- Y4AgZn [P4/mmm], (101) surface, 10.2 Å thick film: optB86b-vdW density of states within about 0.2 eV of the Fermi energy 1.449 states/eV per atom
- TiNiAg [I4mm], (110) surface, 13.4 Å thick film: TASK density of states within about 0.2 eV of the Fermi energy 0.503 states/eV per atom
- SrNiCu2 [R3m], (11-20) surface, 8.2 Å thick film: AM05 density of states within about 0.2 eV of the Fermi energy 0.458 states/eV per atom
- Ru2CoNiGe4 [Cm], (010) surface, 9.3 Å thick film: DFT-PBEsol density of states within about 0.2 eV of the Fermi energy 0.590 states/eV per atom
- Ti5S4 [I4/m]: hybrid DFT (HSE06) density of states within about 0.2 eV of the Fermi energy 0.592 states/eV per atom
- MnAuZn2 [I-4m2], (100) surface, 4.0 Å thick film: HSE12s density of states within about 0.2 eV of the Fermi energy 0.329 states/eV per atom, largest local magnetic moment (spin contribution) 4.685 μ_B
- Nb11W [Immm], (001) surface, 4.9 Å thick film: DFT-PBEsol density of states within about 0.2 eV of the Fermi energy 0.822 states/eV per atom
- AuAgIn [I4mm]: DFT (r2SCAN) density of states within about 0.2 eV of the Fermi energy 0.284 states/eV per atom, ⟨vF⟩ 12.09 10⁵ m/s
- MnAl5 [P6322], (10-10) surface, 4.1 Å film: PBEsol+SOC density of states within about 0.2 eV of the Fermi energy 0.620 states/eV per atom, largest local magnetic moment (spin contribution) 2.416 μ_B, maximum absolute site-resolved orbital moment m_orb 0.032 μ_B
- CrGa2Sb2 [Ibam]: DFT (r2SCAN) density of states within about 0.2 eV of the Fermi energy 0.185 states/eV per atom, spin polarization near the Fermi level -20.93 %, largest local magnetic moment (spin contribution) 2.373 μ_B; vs expt.: CrGa2Sb2 (orthorhombic Iba2): ordered moment = 1.5 μB (ceramic, for Cr, SQUID magnetometry)
- Cu8Si [I4/mmm]: r2SCAN+D3(BJ)-ATM density of states within about 0.2 eV of the Fermi energy 0.272 states/eV per atom
- Co2Pd3Ni [P3m1], (11-20) surface, 7.9 Å thick film: hybrid DFT (HSE06) density of states within about 0.2 eV of the Fermi energy 0.303 states/eV per atom, spin polarization near the Fermi level -34.82 %, largest local magnetic moment (spin contribution) 2.279 μ_B
- CuIn3 [P21/m], (110) surface, 7.1 Å film: optPBE-vdW (remark: doubtful) density of states within about 0.2 eV of the Fermi energy 0.402 states/eV per atom
- CoNiCu2 [P-6m2], (11-20) surface, 3.7 Å thick film: HISS density of states within about 0.2 eV of the Fermi energy 0.216 states/eV per atom, spin polarization near the Fermi level -11.82 %
- Y2BiTe [R-3m]: SG4 density of states within about 0.2 eV of the Fermi energy 0.432 states/eV per atom, ⟨vF⟩ 6.276 10⁵ m/s
- ThSb [Pm-3m], (110) surface, 13.5 Å thick film: hybrid DFT (HSE06) density of states within about 0.2 eV of the Fermi energy 0.793 states/eV per atom
- Rh3In [Pmmn], (001) surface, 9.5 Å thick film: hybrid DFT (HSE06) density of states within about 0.2 eV of the Fermi energy 0.637 states/eV per atom
- Pd6InBi2 [P-62m]: HSE12s density of states within about 0.2 eV of the Fermi energy 0.154 states/eV per atom
- Sr2Ag2In [C2/c], (100) surface, 10.3 Å film: rev-vdW-DF2 density of states within about 0.2 eV of the Fermi energy 0.618 states/eV per atom
- RuCo6 [R-3]: DFT-PBEsol density of states within about 0.2 eV of the Fermi energy 1.556 states/eV per atom, spin polarization near the Fermi level -20.57 %, Voigt–Reuss–Hill shear modulus 123.4 GPa, Hill-averaged Young's modulus 312.1 GPa, elastic tensor component C11 421.1 GPa, elastic tensor component C12 130.9 GPa
- TiNb2Mo [F-43m]: DFT-PBEsol density of states within about 0.2 eV of the Fermi energy 1.464 states/eV per atom, ⟨vF⟩ 4.560 10⁵ m/s, Voigt–Reuss–Hill shear modulus 33.48 GPa, Hill-averaged Young's modulus 94.72 GPa, elastic tensor component C11 259.4 GPa, elastic tensor component C12 147.4 GPa
- AlB2, (11-20) film, about 8 Å thick, with Cd for the outermost Al: DFT-PBEsol density of states within about 0.2 eV of the Fermi energy 0.230 states/eV per atom
- cubic UNi2Sn, (110) surface, 9.0 Å thick film: DFT (LDA) density of states within about 0.2 eV of the Fermi energy 1.967 states/eV per atom, spin polarization near the Fermi level 57.39 %, largest local magnetic moment (spin contribution) 1.741 μ_B
- SrNi2Ga2 [I4/mmm], (100) surface, 12.4 Å thick film: r2SCAN+rVV10 density of states within about 0.2 eV of the Fermi energy 0.586 states/eV per atom